Simulation summary

Nb2Mo4PdHg5C4 (R-3m) | r2SCAN | calculated density 11.84 g/cc | energy above the convex hull of competing phases 129 meV atom⁻¹ | cohesive energy (E_coh) 4.64 eV atom⁻¹ | DOS at EF 0.43 per eV per atom
Ag2HfO3 (P63/mcm) | r2SCAN | shear modulus μ 24 GPa | modulus of elasticity in tension 66 GPa
Ta5WSb2 (P4/mmm) | r2SCAN | calculated density 15.01 g/cc | energy above the convex hull of competing phases 197 meV atom⁻¹ | cohesive energy (E_coh) 6.57 eV atom⁻¹ | DOS at EF 0.59 per eV per atom
CuBe3AlO5 (No. 166) | r2SCAN+U | shear modulus μ 120 GPa | modulus of elasticity in tension 303 GPa
InV6Se8 (No. 147) | r2SCAN | mean atomic volume 20.2 Å³/atom
Hf3TiWC4 (Cm) | r2SCAN | shear modulus μ 157 GPa | modulus of elasticity in tension 383 GPa
Cs4Bi2O5 (P-1), (100) surface | r2SCAN+rVV10 | surface energy 0.31 J m-2
BeGeAs2 (Pna21) | r2SCAN | E_f -0.23 eV atom⁻¹
CrSi11O25 (No. 3) | r2SCAN | calculated density 2.30 g/cc | energy above the convex hull of competing phases 68 meV atom⁻¹ | cohesive energy (E_coh) 6.21 eV atom⁻¹
LiScU2O4Cl8(001) slab (No. 5) | HSE06, as a correction to r2SCAN+rVV10 | HSE06 ionisation potential (IP) 8.97 eV
Cs16Li16Co7BO32 (No. 1) | r2SCAN+U | shear modulus μ 19 GPa | modulus of elasticity in tension 49 GPa
RhPt2(101) slab (No. 139) | r2SCAN+rVV10 | surface energy 2.54 J m-2
Mn2CoGa (Imm2) | r2SCAN | shear modulus μ 78 GPa | modulus of elasticity in tension 190 GPa
ZnBeO2 (No. 122) | r2SCAN | calculated density 4.91 g/cc | energy above the convex hull of competing phases 43 meV atom⁻¹ | cohesive energy (E_coh) 4.98 eV atom⁻¹
CsCl-type FeRh, interstitial H | r2SCAN | binding energy Eb of one inserted H atom -0.61 eV | volume change on inserting one H atom 2.8 Å3 | Δμ_tot of the cell upon incorporation of a single H atom -0.82 μB | loss of net moment upon insertion of a single hydrogen atom 0.82 μB
Hf3AlC2 (No. 166), neutral Al vacancy | r2SCAN | vacancy-induced Δμ_tot 0.00 μB
ordered Hg0.3Cd0.7F2(100) slab (No. 12) | r2SCAN+rVV10 | VBM depth below vacuum 8.30 eV
Sr2Pt2Al (No. 43) | r2SCAN | calculated density 8.17 g/cc | energy above the convex hull of competing phases 15 meV atom⁻¹ | cohesive energy (E_coh) 4.66 eV atom⁻¹ | DOS at EF 0.46 per eV per atom
GaPO4 (No. 61) | HSE06 | mean atomic volume 15.6 Å³/atom; vs experiment: GaPO4 (P3121): volume 12.60 Å³/atom (173 K, diffraction)
NaGaSnP2 (R3m), (11-20) surface | r2SCAN+rVV10 | surface energy 0.89 J m-2
AgSi2P3 (No. 9) | HSE06 with spin-orbit coupling | calculated band gap 0.87 eV
In4Nb3O6 (No. 187) | r2SCAN+rVV10 | magnetic moment 0.00 μB per atom
Sc3ZrN (Pm-3m), (100) surface | r2SCAN | surface energy 1.22 J m-2
K2CdO2 (No. 14) | r2SCAN | calculated density 3.84 g/cc | energy above the convex hull of competing phases 34 meV atom⁻¹ | cohesive energy (E_coh) 2.95 eV atom⁻¹
MgFe2O4(001) slab (No. 91) | the study of adsorption in HSE06+D4 (starting from r2SCAN's structures) | E_ads of CH3 (HSE06+D4) -0.15 eV
Ca5Ge2Po2 (No. 64) | r2SCAN | E_f -1.16 eV atom⁻¹
stetindite (CeSiO4) | HSE06 | calculated minimum direct band gap 3.23 eV | calculated band gap including spin-orbit coupling 3.09 eV
Bi6Ti4O17 (No. 1) | HSE06 | calculated minimum direct band gap 3.80 eV | calculated band gap including spin-orbit coupling 3.35 eV
Ca16Si3Sb2Te7 (P1) | r2SCAN | mean atomic volume 29.5 Å³/atom
InGa2AlAs4 (Pmn21) | the study of doping limits (r2SCAN+rVV10, against HSE06's band edges) | p-type doping limit above the VBM -0.77 eV | upper limit of the Fermi level under n-type doping, measured down from the CBM -0.33 eV
KCuSe2 (No. 127) | r2SCAN | calculated density 4.16 g/cc | energy above the convex hull of competing phases 30 meV atom⁻¹ | cohesive energy (E_coh) 3.13 eV atom⁻¹
LiBi3O8 (Cmmm) | r2SCAN+rVV10 | bulk modulus B0 118 GPa